Simulation summary

Within BLYP, NaMnAs in P4/nmm (at 4.5 GPa) (remark: doubtful) is found to have an average volume per atom of 17.6 Å³/atom.
Within DFT-LDA, Ni₂CoFeB₄ in #6 is found to have an average volume per atom of 7.5 Å³/atom.
LaCa₃Se₄ in #65 (-1.5% [010] uniaxial strain) was studied in PET-OMAD-S (machine-learned potential), where its average volume per atom equals 25.5 Å³/atom.
Ga₂Fe₃Mn₃ in #47 was studied in MACE-MPA-0 (machine-learned potential), where its average volume per atom equals 12.6 Å³/atom.
Within r²SCAN, FeMnNi3 in Cmcm (at 5 GPa) is found to have an average volume per atom of 11.3 Å³/atom.
Within GGA-PBEsol, SnGe₃S₂TeSe in #8 (at a pressure of 1 GPa) is found to have an average volume per atom of 22.2 Å³/atom.
As measured, unstrained HoPo (Fm-3m) has a volume of 29.79 Å³/atom (diffraction). Within GGA-PBEsol, holmium polonide in #139 ((001) in-plane biaxial strain of +3%) is found to have an average volume per atom of 33.9 Å³/atom.
Within GGA-PBEsol, NbRb₃O₄ in #121 is found to have an average volume per atom of 23.9 Å³/atom.
Within optB88-vdW, Cr₂S₃Se in #156 ((0001) in-plane biaxial strain of +0.5%) is found to have an average volume per atom of 17.4 Å³/atom.
Al₅TaTi₄ in #123 ((001) in-plane biaxial strain of -0.8%) was studied in r²SCAN, where its average volume per atom equals 16.0 Å³/atom.
Within GGA-PBEsol, CrScO₄ in #141 (FM state) is found to have an average volume per atom of 11.5 Å³/atom.
In the lab, AgAlTe2 (I-42d) shows a volume of 29.31 Å³/atom (diffraction). AgAlTe2 in Amm2 was studied in GGA-PBEsol, where its average volume per atom equals 30.3 Å³/atom.